DFT results

With r²SCAN, we obtain for LaSnSbS6 in No. 149 a frequency of the lowest Γ-point optical mode (negative values denote imaginary frequencies) of 65.68 cm⁻¹.
With r²SCAN+D3(BJ)+SOC, we obtain for ScAu2AgGa2 in No. 164 an average DOS within approximately ±0.2 eV of the Fermi level of 0.432 states/eV per atom.
Calculations on IrPdSi2 in No. 26 with r²SCAN+rVV10 yield an average volume per atom of 14 Å³ per atom.
With r²SCAN, we obtain for Ta2Zr2MoP5 in No. 187 an average DOS within approximately ±0.2 eV of the Fermi level of 0.589 states/eV per atom.
Calculations on IrSbSe in No. 31 with HSE06 yield a theoretical band gap E_g of 0.8 eV.
With PBEsol, we obtain for InAl4SbAs4 in No. 160 ((11-20) in-plane biaxial strain of -1%) a frequency of the lowest Γ-point optical mode (negative values denote imaginary frequencies) of 35.73 cm⁻¹.
With HSE06, we obtain for Mo6CuAg in No. 200 an average volume per atom of 15 Å³ per atom.
Calculations on LaHTe2 in P21/m with SevenNet-0 (machine-learned potential) (remark: doubtful: it relaxed to a cell whose proportions differ from the given one's by over 8%) yield a modulus of rigidity (Hill average) of 9.17 GPa, a Young's modulus (Voigt–Reuss–Hill average) of 24.77 GPa, a ν_VRH of 0.352, a longitudinal sound velocity v_l (polycrystalline) of 2.774 km/s, a transverse acoustic velocity v_T in polycrystalline form of 1.327 km/s and a Debye temperature Θ_D from the average sound velocity of 140.7 K.
Calculations on MgNb2O6 in No. 12 with MACE-MPA-0 (machine-learned potential) yield an average volume per atom of 13 Å³ per atom. As measured, MgNb2O6 (Pbcn) has a volume of 11.31 Å³/atom (diffraction).
With MACE-MPA-0+D3(BJ) (machine-learned potential), we obtain for Ba4Hf3O10 in I4/mmm an elastic constant C44 of 62.66 GPa, a ν_VRH of 0.268, a longitudinal sound velocity v_l (polycrystalline) of 5.595 km/s, a transverse acoustic velocity v_T in polycrystalline form of 3.152 km/s and a Debye temperature Θ_D from the average sound velocity of 418.3 K.
With HSE06, we obtain for Lu2HfO5 in C2/c (on the lattice of Lu2TiO5) an average nearest-neighbor distance ⟨d_NN⟩ of 2.046 angstrom and an average Hf-site bond length (6 nearest neighbors) of 2.048 angstrom.
With LDA+U, we obtain for Lu2VAsO8 in I-4m2 a one-third of the trace of the high-frequency dielectric tensor of 4.141, a long-wavelength index of refraction (isotropic average) of 2.035 and a birefringence n_∥ − n_⊥ relative to the optic axis of 0.172.
With SevenNet-0 (machine-learned potential), we obtain for Cu2Sb-type MnAlGe in No. 129 (under uniaxial strain of +2% in the [001] direction) a ΔE vs. the undeformed cell of 2.274 meV per atom and a σ (uniaxial, tension positive) of 2.457 GPa.
With PBEsol, we obtain for SnSi4C in No. 44 (under 4 GPa pressure) an average DOS within approximately ±0.2 eV of the Fermi level of 0.234 states/eV per atom.
With PET-OMAD-S (machine-learned potential), we obtain for CuAl2Se4 in P-42m an incompressibility of 45 GPa.
Calculations on ScBiS3 in No. 161 (under uniaxial strain of -1.6% in the [1-100] direction) with r²SCANh yield a theoretical smallest valence-to-conduction band gap at the same k-point of 2.443 eV, a ΔE vs. the undeformed cell of 1.226 meV per atom and a σ (uniaxial, tension positive) of -1.036 GPa.